First-principles data

In in I4/mmm | SCAN | mean atomic volume 26.1 A^3/atom; vs experimental value: volume 26.02 Å³/atom (diffraction)
CoTa in R3̄m | PET-OMat-S (machine-learned potential) | mean atomic volume 14.7 A^3/atom